Computed values

r²SCAN+D4 run on ordered BeMg2Te0.5SeS1.5 (space group Cm, #8) finished: m_h* (harmonic average over directions) = 0.540 m₀, enthalpy of mixing ΔH_mix from the Cm end members BeMg2Te2Se and BeMg2SeS2 = 58.20 meV per atom
vdW-DF3-opt2 run on Sn2Al3RhY3 (space group P-62m, #189), (10-10)-oriented surface, t_film = 6.2 Å finished: vacuum work function = 3.8 eV
HSE run on alpha-PbO2-type GeO2 finished: compression modulus = 267 GPa [experimental value: bulk modulus = 256 GPa (powder, diamond-anvil X-ray diffraction)]
GGA-PBEsol run on Sc2MgN (space group P6_3/mmc, #194), (11-20)-oriented surface, t_film = 6.4 Å finished: surface formation energy = 1.4 J m⁻²
DFT-LDA run on Ti5Ge2Si (space group Fmmm), neutral Ti-on-Ge antisite, 32-atom cell, from the pure elements (remark: doubtful: it includes the strain energy of another functional's geometry) finished: defect formation energy = 2.2 eV
PET-OMAD-S (machine-learned potential) run on AuMgBa (space group P-62m, #189) finished: formation energy per atom = -0.5 eV atom⁻¹
GGA-PBEsol run on Hf3ZrC3N (space group Cm), neutral C vacancy (site 3 of 6), 48-atom cell, from the pure elements (remark: doubtful: it relaxed to a cell whose proportions differ from the given one's by over 8%) finished: defect formation energy = 1.6 eV
GGA-PBEsol run on Cu5In (space group P-62m), Cd substituting for In, 1 in 6 (remark: doubtful) finished: substitution energy = 0.1 eV
BEEF-vdW run on PtHfSe2Te2 (space group Cm, #8), 2D slab, 1L (remark: doubtful) finished: conduction band minimum below the vacuum level = 4.9 eV
r²SCAN+rVV10 run on Lu2C3N6 (space group R32, #155) finished: calculated largest gap near E_F = 3.981 eV, calculated HOMO-LUMO energy gap ΔE_HL = 3.981 eV
r²SCAN+SOC run on KZnSb (space group P-6m2), (11-20) surface, 11.2 Å film finished: calculated minimum vertical band gap = 0.982 eV
r²SCAN run on Zn2AuTi (space group Fm-3m, #225), (110)-oriented surface, t_film = 8.7 Å finished: vacuum work function = 4.4 eV
r²SCAN run on Rh3Si (space group I4/mcm), (101) surface, 8.6 Å film finished: D(E) averaged from about 0.2 eV below to about 0.2 eV above E_F = 0.873 states/eV per atom
GGA-PBEsol run on Ga2Co2Sr, (100)-oriented film, thickness of about 10 Å, with substitution of the outermost Ga by Cd finished: mean NN distance = 2.464 angstrom, distance between the outermost atomic planes = 9.466 angstrom, d_NN between a substituted site and the rest of the film = 2.480 angstrom
HSE run on Zn3Ca2Ge (space group Pmc2_1, #26), (010)-oriented surface, t_film = 7.7 Å (remark: doubtful: it includes the strain energy of another functional's geometry) finished: surface formation energy = 1.0 J m⁻²
r²SCAN+SOC run on W2VSi6 (space group C222, #21), neutral C interstitial (C_{i}), vs. pure elements, 36 atoms/cell finished: defect formation energy = 4.5 eV
r²SCAN run on α-OsP4, (010)-oriented surface, t_film = 9.3 Å finished: conduction band minimum below the vacuum level = 5.1 eV
MS0 run on TaNb3W4 (space group I4mm) finished: D(E) averaged from about 0.4 eV below to about 0.4 eV above E_F = 0.638 states/eV per atom, enthalpy of mixing ΔH_mix from the P4/nmm end members NbW and TaW = -1.052 meV per atom
GGA-PBEsol run on antiperovskite AuRb3O (space group Pm-3m, #221), N at the O position (NO), 1-in-7 replacement finished: substitution energy = 5.0 eV
HSE run on Al4In2PSb5 (space group Aem2) finished: calculated band gap = 1.3 eV
PBEsol+DMFT run on PtV2Te6 (space group C2/m), sheet, 2 layers finished: largest persistent d-electron local moment in the paramagnet = 1.539 μB, maximum short-time (τ = 0) d-shell moment = 2.329 μB, quasiparticle mass enhancement = 2.595
PET-OMAD-S (machine-learned potential) run on GaCaSrSi (space group Amm2, #38), W at the Ca position (WCa), 1-in-7 replacement finished: substitution energy = 3.8 eV
r²SCAN run on Sn3RuY (space group I4mm, #107), (100)-oriented surface, t_film = 7.0 Å (remark: doubtful: the cell's symmetry or starting geometry may have kept it from a lower structure) finished: vacuum work function = 4.2 eV
HSE run on Sn2CdPbTe4 (space group C2/m, #12), (010)-oriented surface, t_film = 6.6 Å finished: conduction band minimum below the vacuum level = 4.3 eV
rVV10 run on ordered Hf0.75Zr0.25Se0.25Te1.75 (space group Cm, #8) finished: formation energy per atom = -0.8 eV atom⁻¹
HSE run on RuCs4O4 (space group I4/m, #87), (001)-oriented surface, t_film = 5.9 Å (remark: not the ground state) finished: calculated band gap = 2.0 eV
HSE run on CuRh2Nb (space group P4/mmm, #123), neutral B interstitial (B_{i}), supercell of 32 atoms finished: D(E) averaged from about 0.4 eV below to about 0.4 eV above E_F = 0.429 states/eV per atom
HISS run on FrNa2AsS4 (space group I-42m), (100) surface, 14.4 Å film finished: calculated band gap = 3.6 eV
r²SCAN run on Al3PdCo2 (space group P4/mmm, #123), (110)-oriented surface, t_film = 5.9 Å finished: surface formation energy = 2.0 J m⁻²
GGA-PBEsol run on Ag4Pd2Ba (space group I4/mmm, #139) finished: volume per atom = 19 Å³/atom
GGA-PBEsol run on Zn3Cd2MgTe6 (space group Pmm2, #25), As at the Te position (AsTe) (site 3 of 6), 1-in-12 replacement (remark: doubtful) finished: net magnetic moment of the simulation cell (spin only) = 0.401 μB, maximum site-projected spin moment = 0.056 μB
WC run on fluorite-type PtSn2 (space group Fm-3m), Mo substituting for Sn, 1 in 16 (remark: doubtful: it includes the strain energy of another functional's geometry) finished: substitution energy = 1.9 eV